First-principles data

GaAl3InSb5 (space group Cm) was studied in PET-OMAD-S (machine-learned potential), where its V/N equals 30 Å3/atom.

Within MACE-MPA-0 (machine-learned potential), FePt₃Ni₂ (space group P4/mmm, #123) is found to have a V/N of 14 Å3/atom.

CdZn₅S₃Se₃ (space group Cm, #8) was studied in Stillinger-Weber (force field), where its V/N equals 22 Å3/atom.

Within GGA-PBE, ordered W₀.₅Mo₀.₅Si₂ (space group C2/m, #12) is found to have a V/N of 14 Å3/atom.

Within r²SCAN, K2Ga3 (space group I4/mmm) is found to have a V/N of 27 Å3/atom.

Within GGA-PBE, Si₂CGe (space group R3m, #160) is found to have a V/N of 15 Å3/atom.

Within rev-vdW-DF2, ordered Sb₂Se₁.₅Te₁.₅ (space group C2/m, #12) is found to have a V/N of 30 Å3/atom.

Experiment gives PbCO3 (Pnma) a volume of 13.50 Å³/atom (diffraction). cerussite (PbCO3) (space group Pnma) was studied in GGA-PBE, where its V/N equals 14 Å3/atom.